Computed values

HSE06 gives a N monovacancy neighboring C incorporated on the N sublattice in β-Si3N4 (charge -1, spin 1/2, on the N site with 3 Si at a mean 1.73 Å and the N site with 3 Si at a mean 1.74 Å, about Cs symmetry, nucleus: Si with 3 N at 1.75 to 1.77 Å, with the most spin) (remark: the isotropic part lacks core polarization) an eigenvalue of A(²⁹Si) closest to zero of -817 MHz, a median-magnitude eigenvalue of A(²⁹Si) of -819 MHz and a largest-magnitude principal value of the ²⁹Si hyperfine tensor of -959 MHz.
harmonic transition-state theory on optB88-vdW//rev-vdW-DF2 predicts that the elementary step HCHO* + * → HCO* + H* on Al3Ta(110) with Al termination (remark: the same calculation in rev-vdW-DF2 missed its lab check on barriers) has a log10 of the forward rate constant in s⁻¹ at 200 °C of 4.1, a log10 of the forward rate constant in s⁻¹ at 300 °C of 5.8, a log10 of the forward rate constant in s⁻¹ at 400 °C of 6.9 and a reactive sticking coefficient at 300 °C (log10) of 0.0.
HSE06 on r2SCAN+rVV10 geometries predicts that monoclinic HfO2 (P21/c) alloyed with Sc and Nb at 12.5% and 12.5% of the metal sites, respectively (stress-free, one quasi-random Hf24Sc4Nb4O64 cell) (remark: not checked against measurements) has a total energy relative to the ferroelectric orthorhombic phase (Pca21) of -67.8 meV per formula unit.
r2SCAN predicts that tetragonal Os2Al3 (I4/mmm) has an a of 3.1058 angstrom and a lattice parameter c of 14.1723 angstrom. Measurements on it find a = 3.106, c = 14.184 Å.
RPBE gives diffusion of the Sc vacancy along the coincidence interface of Al3Sc(111) with N-terminated TiN(111) (matched at 1:4 surface cells, rotated by 0°, TiN strained by -3.4% and -3.4%) (remark: the same calculation in r2SCAN missed its lab check; an idealized interface) a segregation energy of the defect from the Al3Sc lattice interior (negative = trapped at the boundary) of -0.44 eV.
r2SCAN+rVV10 gives the reaction C6H6N* + H2 → aniline + H* at a full inhibitor layer of aniline (bound by aniline → C6H6N* + ½ H2; 2.0 per nm²) on bare Co(0001) surface (1.47 nm² cell) a QTAIM charge of the reacting N atom at the transition state of -1.17 e.
DD-RSH-CAM gives Ag incorporated on the Ta sublattice in B-Ta2O5 a distance between Ag and its nearest neighbor O in the -2 charge state of 2.03 angstrom, a displacement of Ag from the lattice site in charge state -2 of 0.10 angstrom, a distance between Ag and its nearest neighbor O in the -3 charge state of 2.04 angstrom, a displacement of Ag from the lattice site in charge state -3 of 0.09 angstrom, a distance between Ag and its nearest neighbor O in the -4 charge state of 2.21 angstrom and a displacement of Ag from the lattice site in charge state -4 of 0.12 angstrom.
r2SCAN+rVV10 gives HfCl4 adsorbed on a full inhibitor layer of butanoic acid (bound by nPrCOOH + OH* → C4H7O2* + H2O; 3.4 per nm²), less one molecule per cell, on amorphous SiO2 with 4.1 OH/nm² (1.45 nm² cell) (remark: one patch of a glass that a learned potential made; the slab has a lower form) a shortest Cl–H distance between the molecule and the surface (Cl in the molecule, H in the surface) of 2.31 angstrom, a smallest separation between an Hf atom of the molecule and an O atom of an inhibitor of 2.20 angstrom, a vertical distance of the precursor's Hf above the undisturbed layer's highest heavy atom of -1.6 angstrom and a net charge of the adsorbed molecule by Bader charge analysis of -0.06 e.
optB88-vdW//r2SCAN+rVV10 predicts that the reaction SiPh(OMe)3 → SiPh(OMe)2* + OMe* (SiPh(OMe)3 = trimethoxy(phenyl)silane) on bare Cu(111) surface (1.48 nm² cell) (remark: r2SCAN+rVV10 missed its lab check on barriers) has an activation energy Ea referenced to the adsorbed state of 1.07 eV and a ΔE‡ relative to the separated reactants of 0.18 eV.
r2SCAN gives an O atom (bonded to 1 In, 1 Ga and 2 Zn; 2.72 Å from the defect) at interstitial H (charge -1; as H on metal; nearest metals Zn at 1.6 Å, Zn at 2.0 Å, Zn at 2.5 Å, Zn at 2.7 Å and Zn at 3.1 Å) in a-InGaZnO (In:Ga:Zn = 1:1:4) (remark: such values missed their lab check; a learned potential made the glass; usually not the lowest form at this charge) an oxygen-17 quadrupolar coupling C_Q of -3.05 MHz and an asymmetry parameter of the nuclear quadrupole interaction of 0.46.
rev-vdW-DF2//r2SCAN+rVV10 gives the reaction H* + H* → H2(g) (recombinative desorption; both atoms leave one Si atom) with both atoms from the first of two neighbouring top atoms that aren't dimerised (SiH-H and SiH-H) on H-covered Si(001)-2×1 (2.36 nm² cell) (remark: not checked against measurements; includes a rearrangement after desorption) a desorption energy of the gaseous product of -0.21 eV.
transition-state theory on r2SCAN+rVV10 predicts that the reaction [C5H7O2]* + Ru(PhEt)(Et-chd) → [C5H7O2]Ru(PhEt)* + Et-chd (Ru(PhEt)(Et-chd) = (1-ethyl-1,4-cyclohexadiene)(ethylbenzene)ruthenium) at a full inhibitor layer of acetylacetone (enol) (bound by Hacac → C5H7O2* + ½ H2; 3.4 per nm²), less one molecule per cell, on clean (100)-oriented TiN surface (1.78 nm² cell, gas at 10 Pa) (remark: not checked against measurements; a higher saddle may lie on the way; from a constrained structure, not a true saddle; with estimated vibrations) has a log10 of the probability of reaction per gas-surface collision at 250 °C of -21.2.
r2SCAN-D4/SMD//B3LYP-D4 predicts that the Ge–N bond-breaking step in wet etching of surface-oxidized germanium nitride by aqueous HF with H3O⁺ (Ge(OH)3-NH2 cluster) (3 further explicit waters, etchant at 1 mol/L, its parts already together, associative path) (remark: this method missed its lab check) has a ΔG(separated reactants → reactant complex) at 25 °C of -21.2 kJ/mol, a Gibbs free energy of the intermediate (adduct) relative to the separated reactants at 25 °C of -65.6 kJ/mol, a Gibbs energy of the Ge–N cleavage transition state (TS2) at 25 °C measured from the reactants at infinite separation of -7.9 kJ/mol and a ΔG of the product complex vs. separated reactants (25 °C) of -71.5 kJ/mol.
DD-r2SCAN + one-dimensional multiphonon theory with HSE06 coupling gives an O monovacancy neighboring Hf incorporated on the In sublattice in monoclinic InGaZnO4 (P2/m) (with its cations ordered, on the In site with 6 O neighbours at a mean 2.19 Å and the O site with 1 Ga + 3 In neighbours at a mean 2.15 Å, net spin 0 μB at charge +3 and 1 μB at charge +2) (remark: one charge is never the lowest (negative U); the pair isn't bound at some charges; from an extrapolated curve; near or past the s-wave limit, so it only shows fast capture; such values missed their lab check badly, and real capture can be far faster) an electron capture cross section by direct multiphonon emission at room temperature for the defect in charge state +3 of 1.4e-11 cm².
HSE06 on r2SCAN geometries gives an O atom (bonded to 2 Ga and 1 Zn; 2.56 Å from the defect) at interstitial H (charge -1; as H on metal; nearest metals In at 1.8 Å, Ga at 2.2 Å, Ga at 2.7 Å, Zn at 3.1 Å and In at 3.1 Å) in a-InGaZnO (In:Ga:Zn = 1:2:1) (remark: such values missed their lab check; a learned potential made the glass; usually not the lowest form at this charge) an oxygen-17 quadrupolar coupling C_Q of 4.53 MHz.
HSE06 at r2SCAN's lattice predicts that C on O's site in beta-Ga2O3 (C2/m) (charge +4, at a 4-fold site of Ga and a 3-fold site of O, C1 symmetry, local vibrational mode: the highest of 3 found about its light atoms) (remark: its lab check passed, but had no case like this; further local modes may be missing) has an ω_harm (80-site cell, 1 k-point) of 1467 cm^-1.